Ru2TiSi (Fm-3m): theory against experiment

Lattice constant a. Calculations give 5.936 Å with HSE06, 6 Å with optB88-vdW, 5.983 Å with r2SCAN-L, 5.937 Å with PBEsol, 5.863 Å with HSE06+D3, 6.02 Å with revPBE, 5.96 Å with r2SCAN, 5.935 Å with PBE+D3, 5.948 Å with r2SCAN+D4, 5.996 Å with PBE, 6.004 Å with BEEF-vdW, 5.936 Å with PBE0, 5.897 Å with LDA and 5.95 Å with vdW-DF-cx. Measurements give 5.96 Å (L2_1, powder, XRD Rietveld refinement).

Band gap. Calculations give 0.73 eV with HSE06, 1.34 eV with PBE0, 0.00 eV with TM, 0.09 eV with r2SCAN+D4, 0.00 eV with PBE, 0.11 eV with r2SCAN, 0.00 eV with PBEsol, 0.00 eV with rVV10, 0.00 eV with optB88-vdW, 0.00 eV with LDA, 0.00 eV with optB86b-vdW, 0.08 eV with r2SCAN+D3, 1.02 eV with M06-SX and 0.97 eV with HISS+SOC. Measurements give 0.24 eV (polycrystal).